Calculated properties

Compound & Symmetry & Case & Method & Remark & Volume [Å³/atom] & measured \\
\hline
KNaCdTe₂ & I4̄m2 & - & r2SCAN+D3(BJ) & - & 32.9 & - \\
Ta3Cr & P4/mmm & +2% biaxial strain in the (100) plane & LDA & - & 15.9 & - \\
Ge₂SiC & Pmm2 & (001) biaxial strain, ε = +3% & optPBE-vdW & doubtful: the k-mesh, or the interpolation on it, may be too coarse & 17.2 & - \\
Sr2AuNi2 & Immm & - & r²SCAN & - & 21.7 & - \\
Pd₂AuSn₂ & C2/m & - & MACE-MPA-0 (machine-learned potential) & - & 20.4 & - \\
Cd3ZnSe2Te2 & Amm2 & - & PET-OMAD-S (machine-learned potential) & - & 29.6 & - \\
KRbH₂F₄ & I422 & at 4 gigapascals & OFR2 & - & 12.7 & - \\
Ba₃La₄O₉ & R3 & - & PBEsol+D3 & - & 19.1 & - \\
Sc₂Ge & P4/nmm & - & PET-MAD-S 1.6 (machine-learned potential) & - & 20.9 & - \\
TiRu2RhAl2 & Cmmm & +2.4% uniaxial strain along [010] & r2SCAN+SOC & - & 13.8 & - \\
Y₄Hf₃ZrAs₄ & C2/m & - & HISS & - & 21.9 & - \\
cobalt phosphosulphide (CoPS) & Pmn2₁ & under uniaxial strain of +1% in the [100] direction & LDA & - & 12.9 & - \\
ScSCl & Pmmn & - & r2SCAN+rVV10 & - & 23.0 & - \\
calcite calcium carbonate & R3̄c & at 16 gigapascals & SevenNet-0+D3(BJ) (machine-learned potential) & - & 10.5 & CaCO3 (R-3c) at ambient pressure: volume = 12.22 Å³/atom (diffraction) \\
Bi₂OS₂ & P4/nmm & (001) biaxial strain, ε = +2% & HSE06+D3 & - & 22.1 & - \\
Mg₂Bi₂S₄IBr & Cm & - & PBEsol & - & 24.1 & - \\